Computed values

Compound; Symmetry; System; Method; Result; experimental value
BaTa2Se4; Pbcm; -; r2SCAN+rVV10; calculated band gap E_g 0.61 eV; -
Ta2FeAl3; P63/mmc; -; r2SCAN; "transport spin polarization (negative if minority spins dominate) 0.00 %; lowest plasma frequency ω_p along any direction 2.57 eV; maximum plasma frequency over all directions 2.67 eV; resistivity × mean free path (ρλ) 25.7 10⁻¹⁶ Ω m²; (ρλ)_min (best transport axis) 24.8 10⁻¹⁶ Ω m²; resistivity–mean free path product along the least favorable axis 26.2 10⁻¹⁶ Ω m²"; -
AgIn2PN4; Pmn21; -; r2SCAN; "ρ_calc 6.66 g/cm³; energy above the convex hull of competing phases 70 meV per atom; atomisation energy per atom 3.95 eV atom⁻¹"; -
Mg6HgH12; R-3; -; r2SCAN; volume per atom 12.0 Å³ per atom; -
AcAl4; I4/mmm; -; r2SCAN; calculated band gap E_g 0.00 eV; -
Cr4C3; C2/m; -; r2SCAN; formation energy per atom 0.04 eV atom⁻¹; -
Mo2InB2; I-4m2; -; r2SCAN; "ρ_calc 8.25 g/cm³; atomisation energy per atom 5.53 eV atom⁻¹; density of states at the Fermi level 0.367 per eV per atom"; -
CaTa4O11; P6322; -; r2SCAN; "elongation of the equilibrium crystal shape 1.43; flatness of the Wulff polyhedron 1; percentage of total facet area from the dominant form in the equilibrium morphology 50 %; weighted surface energy of the Wulff shape 1.22 J m-2; 5 nm particle formation energy -3.091 eV atom⁻¹; sphericity of the Wulff shape 0.94"; -
LaNiGa; Pnma; -; PBEsol; calculated band gap E_g 0.00 eV; -
Cd2Hf3S8; P4332; -; r2SCAN+rVV10; "modulus of rigidity 18 GPa; elastic modulus 48 GPa"; -
BaMn4O8; I4/m; (121) surface; r2SCAN; surface energy σ 0.66 J m-2; -
AlTiO3; C2; -; r2SCAN+U; volume per atom 10.8 Å³ per atom; -
SrLaCuTiO6; P2/c; (41-1) facet; r2SCAN; surface energy σ 1.27 J m-2; -
WMo2O6; I4/m; -; r2SCAN+U; "ρ_calc 5.89 g/cm³; energy above the convex hull of competing phases 104 meV per atom"; -
Zr2W3Os; R-3m; (11-20) facet; r2SCAN; surface energy σ 3.01 J m-2; -
KNi16Be12HgSe4; P4/mmm; -; r2SCAN; formation energy per atom -0.45 eV atom⁻¹; -
Cs3Cu2Cl5; Pnma; -; derived from HSE06, and from the study of self-trapping (r2SCAN, with the carrier's self-interaction removed), with any spin-orbit correction; calculated bandgap with any SOC correction, minus the depth of the hole polaron level 2.54 eV; -
tetragonal Sr2FeMoO6; I4/m; -; r2SCAN; volume per atom 12.2 Å³ per atom; Sr2FeMoO6 (I4/mmm): volume = 12.28 Å³/atom (diffraction)
SrAl3; P63/mmc; -; r2SCAN; formation energy per atom -0.23 eV atom⁻¹; -
Ta3Ge2C2; P63/mmc; -; r2SCAN; volume per atom 14.1 Å³ per atom; -
Sr2BiI; Fd-3m; -; r2SCAN+rVV10; volume per atom 40.4 Å³ per atom; -
Na2CeO3; C2/m; (021) facet; r2SCAN; surface energy σ 0.74 J m-2; -
Mn7Pt24Bi; Pm-3m; -; r2SCAN; "ρ_calc 17.89 g/cm³; energy above the convex hull of competing phases 23 meV per atom; atomisation energy per atom 5.48 eV atom⁻¹; density of states at the Fermi level 0.75 per eV per atom"; -
Nb4P2N3; P-3m1; (0001) surface, slab: large; learned potential, on a structure that it relaxed and DFT didn't; "H adsorption energy from a machine-learned potential (geometry optimized with that potential, not DFT) -0.05 eV; MLIP adsorption energy of OH at the MLIP-relaxed geometry, without DFT relaxation -0.13 eV; machine-learning force field (MLFF) ΔE_ads(H) − ΔE_ads(OH) after MLFF relaxation with no DFT refinement 0.07 eV"; -